At the PBE+U level, Li2FeCrF7 in Imm2 shows a largest spin moment on one atom of 3.780 μB. At the DFT (PBE) level, NiAs-type manganese monoselenide in P63/mmc (+0.5% uniaxial strain along [1-100]) shows a largest spin moment on one atom of 4.056 μB, an energy relative to the unstrained cell of 0.088 meV/atom and a uniaxial stress, positive in tension of 0.373 GPa. According to DFT (PBE), ZrVAl in Amm2 has a largest spin moment on one atom of 0.000 μB. According to PBE+U, skutterudite GdRu4P12 has a largest spin moment on one atom of 6.880 μB. According to PBE+U, Tl2CuVO4 in P21 has a largest spin moment on one atom of 0.000 μB. According to HSE06 hybrid DFT, Sr2FeNbO6 (strontium iron niobate) in P4/mmm has a largest spin moment on one atom of 4.242 μB. According to DFT (PBE), LiCrAsI in P3m1 has a largest spin moment on one atom of 2.903 μB. At the PBE+U level, Mn2NiTeO6 in P21/c shows a largest spin moment on one atom of 4.620 μB. According to DFT (PBE), Cr6Zn6B in Fd-3m has a largest spin moment on one atom of 2.650 μB. At the LDA+U level, CuCrO2 (copper(I) chromite) in C2/m (+0.8% uniaxial strain along [001]) shows a largest spin moment on one atom of 2.840 μB. Measurements on unstrained CuCrO2 (R-3m) find an ordered moment of 2.8 μB (single crystal, for Cr, 5 K, neutron diffraction). According to r2SCAN meta-GGA, β-manganese(II) pyrovanadate in C2/m has a largest spin moment on one atom of 4.364 μB. Experimentally, Mn2V2O7 (alpha, triclinic, P-1) has an ordered moment of 5.19 μB (single crystal, for Mn, 4 K, single-crystal neutron diffraction refinement). At the DFT-LDA level, MnPt2Pd9 in P-3m1 (on the lattice of MnPt2Ni9) shows a largest spin moment on one atom of 3.052 μB. At the r²SCANh level, Mn4Se3Te in Pmm2 (-2.4% uniaxial strain along [100]) shows a largest spin moment on one atom of 4.378 μB. At the PBE+U level, YMn6NiO12 in C2/m shows a largest spin moment on one atom of 4.050 μB. According to WC, CdMnSSe in Cm (+2.4% shear strain between [010] and [001]) has a largest spin moment on one atom of 4.000 μB. According to PBE+U, Eu5Au2Sb in I4/mcm has a largest spin moment on one atom of 6.810 μB.